compound  space group  system  experiment  functional  remark  theoretical smallest direct gap [eV]
BaAg2SnS2Se2  C2, monoclinic  (001) biaxial strain, ε = -2%  -  DD-PBE0  -  1.723
Be2STe  I-42d, tetragonal  (001) biaxial strain, ε = +3.6%  -  PBEsol+D3  -  3.405
Ba2CdH6  Fm-3m  -  -  DFT-HSE06  -  2.519
Pb2SnSSe2  P-3m1, trigonal  (10-10) biaxial strain, ε = -1%  -  vdW-DF2  -  0.566
YMg2SbO6  R3  on the lattice of YCd2SbO6  -  DFT-HSE06  -  4.545
rutile GeO2  P42/mnm, tetragonal  ε_[110] = +1.6%, uniaxial  unstrained GeO2 (rutile, P42/mnm): band gap = 4.68 eV  revM11  -  9.562
InGa3Te3S  P3m1, trigonal  pressurized to 1.5 GPa  -  TASK  -  1.547
Ba3Sc2O6  I4/mmm, tetragonal  -  -  GW (G0W0 from HSE06)  -  3.630
Zn6SeSTe4  I222, orthorhombic  (010) biaxial strain, ε = -2.4%  -  DFT (LDA)  doubtful: the gap is so narrow that the bands may be crossed or inverted  0.176
Fe2Al3Ga  C2, monoclinic  -  -  LAK  -  0.719
TaIrSi  F-43m  -1.5% biaxial strain in the (001) plane  -  GW (G0W0 from HSE06)  -  1.967
BaBi2O4  C2/m, monoclinic  pressurized to 1.5 GPa  -  HSE06+D3(BJ)  -  3.614
InAl3N4  Amm2, orthorhombic  (001) in-plane biaxial strain of +3%, no out-of-plane cell relaxation  -  DFT-HSE06  -  2.907
HfTi2SiC4  P3m1, trigonal  (0001) biaxial strain, ε = +0.8%  -  DFT-PBEsol  -  0.810
Mg3Zn2O5  R-3m, rhombohedral  (0001) in-plane biaxial strain of +1.6%, no out-of-plane cell relaxation  -  DFT-HSE06  -  4.487
1T-HfS2  P-3m1, trigonal  (0001) biaxial strain, ε = +1.5%  -  DFT (LDA)  -  1.649
pyrochlore Lu2Sn2O7  -  -  -  DFT-PBEsol  -  2.711
CsKScInCl6  R3, rhombohedral  -  -  DFT (LDA)  -  2.713
delafossite AgInO2  R-3m  +1% uniaxial strain along [11-20]  unstrained AgInO2 (3-layer polytype, R-3m): smallest direct gap = 3.0 eV (powder, diffuse reflectance)  DFT-HSE06  -  2.603
CsSrH2F  P4/mmm, tetragonal  lattice fixed to that of CsCaH2F  -  r2SCAN+D3(BJ)-ATM  -  2.860
Cu2CdSiSe2Te2  Fmm2, orthorhombic  lattice fixed to that of Cu2ZnSiSe2Te2  -  DFT-HSE06  -  1.319
In2SSeTe  Cm, monoclinic  -  -  DFT-PBEsol  -  0.327
LiBaAs  P63/mmc, hexagonal  -  -  DFT-PBEsol  -  0.837
Ba2YAgO4  P4/mmm  -  -  DFT-PBEsol  -  2.095